With WC, we obtain for AlBSb₂(11-20) [R3m, rhombohedral] (8.0 Å thick film) a CBM depth below vacuum of 4.34 eV. Calculations on the (100) surface of ZrSiO4 [I-4m2] (5.6 Å film) with PBEsol yield a VBM depth below vacuum of 5.90 eV. Calculations on the neutral V_Se defect (site 2 of 5) in Zn₆SSe₅ [P3m1, trigonal] (36 atoms per supercell) with PBEsol yield an average outward breathing displacement of the defect's nearest neighbours of -0.419 Å and a largest host-atom relaxation distance of 0.642 Å. With PBE, we obtain for PtPdGeSi(0 1 0) [P2₁/m, monoclinic] (5.4 Å thick film) a mean nearest-neighbour distance of 2.414 Å, a height difference between the highest and lowest nuclei in the film of 3.627 Å and a shortest interatomic contact of 2.361 Å. Calculations on WCo(11-20) [P-6m2, hexagonal] (6.7 Å thick film) with PBE yield a N(E) within ~0.2 eV of E_F of 1.422 states/eV per atom, a spin polarisation near the Fermi level of -18.00 % and a highest spin moment of any atom of 1.104 μB. Calculations on SrCaTi₂O₆(1 0 0) [I-42m, tetragonal] (8.1 Å thick film) with PET-OMat-S (machine-learned potential) yield a surface energy of 0.87 J m-2. Calculations on the Sb_Se defect in MoVS₃Se [P3m1, trigonal] (sublattice concentration 1/4) with PBE+D3(BJ) yield a N(E) within ~0.4 eV of E_F of 0.506 states/eV per atom, a spin polarisation near the Fermi level of -14.55 % and a highest spin moment of any atom of 0.547 μB. Calculations on Rb4MoSe4 [P-43m] with PET-OMat-S (machine-learned potential) yield a Poisson's ratio (Hill) of 0.280, a v_L (polycrystal) of 2.494 km/s, a speed of sound (shear waves, polycrystal) of 1.379 km/s and a Debye temperature from elastic constants of 135.6 K. Calculations on the neutral Geᵢ defect in MnP-type palladium monogermanide (32 atoms per supercell) with PBEsol yield a N(E) within ~0.4 eV of E_F of 0.318 states/eV per atom. Calculations on AgCdSb [F-43m, cubic] with PBEsol yield a cell volume per atom of 23.4 Å³ per atom. With PBEsol, we obtain for Sr₂Pt₂Cd(1 0 0) [Immm, orthorhombic] (4.5 Å thick film) a mean nearest-neighbour distance of 2.795 Å, a height difference between the highest and lowest nuclei in the film of 3.509 Å and a shortest interatomic contact of 2.632 Å. Calculations on BiSbSTe₂ [R3m, rhombohedral] with PET-OMat-S+D3(BJ) (machine-learned potential) yield a single-crystal elastic constant C44 of 24.38 GPa. With TPSS, we obtain for a neutral O interstitial in Al3PAsSb [P3m1] (24-atom cell, from the pure elements) (remark: doubtful: it includes the strain energy of another functional's geometry) a defect formation enthalpy ΔH_f of -2.28 eV. Calculations on MnFeNi₂(1 1 0) [Pmmm, orthorhombic] (6.0 Å thick film) with MEAM (force field) (remark: not the ground state) yield a surface energy of 1.74 J m-2. With HSE06, we obtain for W₂Mo₂SeS₇ [Cm, monoclinic] a theoretical widest DOS gap near the Fermi level E_F of 1.317 eV and a theoretical occupied-unoccupied gap of 1.317 eV. With LDA, we obtain for a sheet of InGaSe2 [P3m1] (3 layers) a theoretical VBM–CBM gap of 0.83 eV. Calculations on Ni₄GeSi(1 0 0) [Pmn2₁, orthorhombic] (3.7 Å thick film) with PET-MAD-S 1.6 (machine-learned potential) yield a surface energy of 1.94 J m-2. With r2SCAN, we obtain for beta-elemental tin a N(E) within ~0.4 eV of E_F of 0.462 states/eV per atom. Calculations on Ga₃As₂Sb [C2, monoclinic] with HSE06@PBE yield a theoretical minimum direct energy gap of 0.907 eV. With HSE06@PBE, we obtain for wurtzite aluminium nitride(10-10) (13.5 Å thick film) a theoretical VBM–CBM gap of 3.98 eV. When bulk AlN (adamantine, P63mc) is measured, the band gap is 6.2 eV (300 K). Calculations on Ga₂AsP(0 1 0) [Cm, monoclinic] (5.9 Å thick film) with PBEsol yield a surface energy of 0.74 J m-2. With LDA, we obtain for cubic barium dichloride(1 1 1) (12.5 Å thick film) a theoretical VBM–CBM gap of 5.32 eV. With r2SCAN, we obtain for the (11-20) surface of KBiS2 [R-3m] (4.2 Å film) a theoretical VBM–CBM gap of 2.72 eV. Experimentally, KBiS2 (R-3m) has an optical gap of 1.55 eV (at room temperature, by diffuse reflectance, on a powder). With RPBE, we obtain for MgCd₂Te₃(11-20) [P3m1, trigonal] (4.7 Å thick film) a CBM depth below vacuum of 3.02 eV.